Computed values

Compound, Space group, Method, Volume [Å³ per atom], expt.
lutetium orthotantalate, "P2_1, no. 4", PBE, 11.5, LuTaO4 (P2/c): volume = 11.92 Å³/atom (diffraction)
calcium perchlorate, "C2/m, no. 12", r²SCAN, 15.1, "Ca(ClO4)2 (Pbca): volume = 13.46 Å³/atom (295 K, diffraction)"
Ba2GdBiO6, "P2_1/c, no. 14", PBE, 16.6, -
Fr2BiNpO6, "Fm-3m, no. 225", r²SCAN, 17.9, -
Li4Fe3VO8, "Cmm2, no. 35", r2SCAN+U, 8.9, -
Mg8Ti3SiO16, "P-4m2, no. 115", r²SCAN, 10.2, -
BaCaRh4P4, "P4/mmm, no. 123", r²SCAN, 17.7, -
Cu4O5, "C2/c, no. 15", r²SCAN, 10.6, -